First-principles data

PBEsol run on HfTaC2 in R-3m finished: energy of formation = -0.90 eV per atom
PBE run on CdZn3S2Se2 in P3m1 finished: bulk modulus = 58 GPa
PBEsol run on Au3CuIn2, thin film exposing the (110) face, about 8 Å thick finished: lattice constant a = 4.979 Å, lattice constant b = 8.572 Å, mean distance to the nearest neighbour = 2.764 Å, height between the outermost atoms = 5.350 Å
r²SCAN run on alpha-TiCl3 in R-3, isolated sheet, 2 layers finished: electron affinity = 5.06 eV
PBE0@PBE run on 4H-GaSe, isolated sheet, 2 layers finished: computed smallest direct gap = 2.921 eV [expt.: GaSe (P63mc): band gap = 3.5 eV (film, 1 layer, 77 K, scanning tunnelling spectroscopy)]
revPBE+D3(BJ) run on rock-salt GaN(001) surface in Fm-3m, 12.8 Å film (remark: doubtful: the gap is so narrow that the bands may be crossed or inverted) finished: computed smallest direct gap = 1.663 eV [expt.: bulk GaN (2H, P63mc): band gap = 3.39 eV (300 K)]
WC run on rutile HfO2 in P42/mnm, (001) surface, 9.6 Å film finished: ionization potential = 6.01 eV
r2SCAN+rVV10 run on CoC2N2S2 in C2/m finished: volume = 14.9 Å³ per atom [expt.: volume = 16.55 Å³/atom (2 K, diffraction)]
SevenNet-0 (machine-learned potential) run on rock-salt ZrC(001) surface, 7.0 Å film finished: surface energy = 1.76 J/m² [expt.: ZrC (Fm-3m): mean surface energy = 0.9 J/m²]
r²SCAN run on Al2GeSiO7 in Cm, Sb substituting for Si, 1 in 4 finished: lattice constant a = 6.352 Å, lattice constant b = 7.906 Å, lattice constant c = 4.969 Å, mean distance from the doped site to its 4 nearest neighbours = 1.934 Å, change in volume per atom = 1.536 %
LDA run on BaCoNiAs2 in I-4m2, (100) surface, 5.9 Å film (remark: doubtful: it includes the strain energy of another functional's geometry) finished: surface energy = 1.17 J/m²
PBEsol+D3(BJ) run on CuPt-ordered GaP0.5As0.5(11-20) surface in R3m, 7.8 Å film finished: ionization potential = 5.06 eV
PBEsol run on TaWMo(010) surface in Amm2, 9.0 Å film finished: computed band gap = 0.00 eV
PBEsol run on ordered Sn0.125Ge0.875 in P3m1, In_Sn defect, 1 in 4 finished: lattice constant a = 4.072 Å, lattice constant c = 13.53 Å, mean distance from the doped site to its 4 nearest neighbours = 2.584 Å, change in volume per atom = -0.351 %
LDA run on SnO in Pmn21, isolated sheet, 1 layer finished: ionization potential = 5.67 eV [expt.: SnO (P4/nmm): ionisation energy = 4.65 eV (film, p-type, measured in air, photoelectron spectroscopy in air)]
r2SCAN+D3(BJ)-ATM run on 1T-TiSe2 in P-3m1, sheet, 5 layers finished: work function = 5.51 eV